| crystal | space group | case | experimental value | functional | remark | result |
|---|---|---|---|---|---|---|
| WSe2 (tungsten diselenide) | P-6m2 | applied [11-20]–[1-100] shear of +1.8% | WSe2 (single layer, P63/mmc): hole mass = 0.54 m_e (monolayer, film, ARPES) | GFN1-xTB (tight binding) | - | hole conductivity effective mass (directional harmonic mean) 0.917 m0; E_strain 1.508 meV/atom; τ_shear 1.382 GPa |
| C4H6N4O3Se2 | P-1 | at the lattice parameters of C4H6N4O3S2 | - | r²SCAN+D4 | - | hole conductivity effective mass (directional harmonic mean) 4.091 m0 |
| Li4Sr4Bi3Sb | I4mm | -0.75% uniaxial strain along [100] | - | GLLB-SC | - | hole conductivity effective mass (directional harmonic mean) 0.249 m0 |
| BiSe2 (bismuth diselenide) | C2/m | - | - | rev-vdW-DF2 | - | hole conductivity effective mass (directional harmonic mean) 0.219 m0 |
| Mg2C3 (magnesium sesquicarbide) | Pnnm | (001) in-plane biaxial strain of +1% | - | rSCAN | doubtful | hole conductivity effective mass (directional harmonic mean) 1.237 m0 |
| Se1 Te2 | P63mc | - | - | TASK | doubtful | hole conductivity effective mass (directional harmonic mean) 0.356 m0 |
| Al1 As2 In2 P1 | P3m1 | P = 3 GPa | - | DFT-r2SCAN | - | hole conductivity effective mass (directional harmonic mean) 0.199 m0 |
| cubic perovskite barium titanate | - | (001) in-plane biaxial strain of -0.8% | - | DFT-PBEsol | doubtful | hole conductivity effective mass (directional harmonic mean) 1.145 m0 |
| Si3H12AlN | R3m | - | - | rVV10 | - | hole conductivity effective mass (directional harmonic mean) 2.205 m0; elastic stiffness constant C11 16.77 GPa; elastic stiffness constant C12 8.22 GPa; elastic stiffness constant C13 5.71 GPa; elastic stiffness constant C33 25.69 GPa |
| indium lead magnesium chloride (In2PbMgCl6) | R-3 | - | - | DFT-PBEsol | - | hole conductivity effective mass (directional harmonic mean) 1.306 m0 |
| Mn1 Se2 Te2 Zn3 | Cmm2 | - | - | DFT (LDA) | not the ground state | hole conductivity effective mass (directional harmonic mean) 0.268 m0; largest local magnetic moment (spin contribution) 4.350 μ_B |
| ordered Cs0.5Na1.5S | P-4m2 | - | - | DFT-PBEsol | - | hole conductivity effective mass (directional harmonic mean) 1.543 m0 |